| Compound | Space group | Case | Theory | Remark | Result | experiment |
|---|---|---|---|---|---|---|
| B2 TlCl | - | r2SCAN+rVV10 optimized structure | HSE06 with spin-orbit coupling | - | theoretical band gap 2.2 eV | band gap = 3.22 eV (indirect) |
| H4B2O4 | P21/c | - | PBE0 | - | formation energy -1.4 eV per atom | H4B2O4 (phase not stated): formation enthalpy = -335.6 kcal/mol (single crystal, 298 K, reaction calorimetry) |
| Ti2InC MAX phase | - | - | HSEsol | - | formation energy -0.8 eV per atom | - |
| Mo5Ge3 | P63/mcm | - | optB88-vdW | - | formation energy 0.0 eV per atom | - |
| Ti3O5(OH)2 | C2/m | - | r²SCAN | - | theoretical band gap 3.6 eV | Ti3O5(OH)2 (layered trititanate, C2/m): band gap = 3.65 eV (nanostructure, UV-vis diffuse reflectance) |
| Ba3V2O8 | R-3m | - | HSE | - | formation energy -3.0 eV per atom | - |
| La5Si3 | I4/mcm | - | r2SCAN+D4 | - | spin moment of La 0.35 μB | - |
| Li2SO4·H2O | P21 | - | B3LYP | - | electronic permittivity 2.12 | - |
| BaY2CuO5 | Pnma | on the HSE06+D3 structure | HSE | - | electronic permittivity 4.21 | - |
| Ca4LaO(BO3)3 | Cm | - | r2SCAN+D3 | - | elastic constant C33 162 GPa; elastic constant C44 32.8 GPa; elastic constant C66 50.3 GPa | - |
| NaLuS2 | R-3m | - | MS2 | - | volume 21 Å³ per atom | volume = 21.69 Å³/atom (300 K, diffraction) |
| B20 CoSi | - | - | r2SCAN+rVV10 | - | elastic constant C33 428 GPa; elastic constant C44 137 GPa; elastic constant C66 137 GPa | C44 = 118.5 GPa (single crystal, 6.5 K, sound velocities) |
| calcite-type NiCO3 | - | - | r2SCAN+D4 | - | volume 9 Å³ per atom | volume = 9.05 Å³/atom (diffraction) |
| RbCaF3 | Pm-3m | - | revPBE+D3 | - | bulk modulus 46 GPa | bulk modulus = 50 GPa (295 K, high-pressure neutron powder diffraction) |
| Re2O7 | P212121 | - | RPBE | it relaxed far from the starting structure | lattice constant a 5.849 Å; lattice constant b 13.772 Å; lattice constant c 17.740 Å | a = 5.448, b = 12.508, c = 15.196 Å (diffraction, on the paper's own axes) |
| chalcopyrite ZnGeP2 | I-42d | - | r²SCAN | - | bulk modulus 84 GPa | bulk modulus = 79 GPa (energy-dispersive x-ray diffraction in a diamond anvil cell) |
| B4C | Cm | - | GGA-PBEsol | - | lattice constant c 5.028 Å; cell angle β 118.73 degrees | - |
| diamond-cubic Ge | Fd-3m | - | r2SCAN0 | - | TO phonon at Γ 312 cm⁻¹; LO phonon at Γ 312 cm⁻¹ | zone-centre TO phonon = 300.6 cm⁻¹ (diamond, Raman), zone-centre LO phonon = 303 cm⁻¹ (298 K) |
| calcite-type FeBO3 | R-3c | using the r2SCAN+U-optimized structure | B3LYP | - | theoretical least direct gap 3.57 eV | - |
| B2 ScCu | Pm-3m | - | revTPSS | - | lattice constant a 3.218 Å | a = 3.256 Å (CsCl type, 298 K) |
| Be | P63/mmc | - | B3LYP | the same as without the splitting, since it has no polar mode | highest phonon at Γ with LO-TO splitting 679 cm⁻¹ | - |
| BaMgF4 | Cmc21 | - | LAK | - | bulk modulus 62 GPa | bulk modulus = 60.65 GPa (orthorhombic, 293 K, adiabatic, Hill average of single-crystal constants, ultrasonic pulse) |
| gamma-Si3N4 | Fd-3m | on the r2SCAN structure | PBEsol with ACBN0's U's | - | theoretical band gap 4.8 eV | band gap = 4.85 eV (powder, soft X-ray emission and absorption) |
| Ca4GdO(BO3)3 | Cm | - | r2SCANh | - | formation energy -3.2 eV per atom | - |
| B2 MgAg | - | - | RPBE | - | lattice constant a 3.381 Å | a = 3.287 Å (CsCl type (B2)) |
| Co3Al2Si3O12 | Ia-3d | - | revPBE | in its own antiferromagnetic order | magnetic moment 0.0 μB per atom | - |
| CdMoTeO6 | P-421m | - | HSE06+D3 | D3 may have made this false | theoretical band gap 4.4 eV | band gap = 3.59 eV (tetragonal) |
| tetragonal TlSe | I4/mcm | on the r2SCAN+rVV10 structure | CAM-B3LYP | - | theoretical band gap 2.9 eV | band gap = 0.73 eV (tetragonal, single crystal, indirect, optical absorption) |
| SiI4 | Pa-3 | - | BEEF-vdW, with its ensemble's spread | - | formation energy -0.4 eV per atom | formation enthalpy = -199 kJ/mol (298 K) |
| AgCd2GaS4 | Pmn21 | at the r²SCAN equilibrium geometry | G₀W₀@r2SCAN | - | theoretical least direct gap 2.48 eV | band gap = 2.28 eV (single crystal, 297 K, optical absorption edge) |
| Tl3CuNb2Se12 | P21/c | r2SCAN+rVV10 optimized structure | r2SCANh | - | theoretical band gap 1.7 eV | - |
| ScF3 | Pm-3m | - | LAK | - | lattice constant a 4.041 Å | a = 4.01 Å (cubic, A-site-vacant perovskite) |